First-principles data

When LaYSbBi (R3m, #160) (-2% uniaxial strain parallel to [11-20]) is calculated with r²SCAN, the volume is 33 Å³ per atom.
When pyrochlore In2Ge2O7 (+2.4% uniaxial strain parallel to [110]) is calculated with PBEsol, the volume is 11 Å³ per atom. In experiments on unstrained In2Ge2O7 (C2/m), the volume is 12.54 Å³/atom (diffraction).
When Ta2PdSb3 (P-4m2, #115) is calculated with LDA, the volume is 19 Å³ per atom.
When rutile TiO2 (P42/mnm) is calculated with r²SCAN, the volume is 10 Å³ per atom. Measurements on it find a volume of 10.38 Å³/atom (diffraction).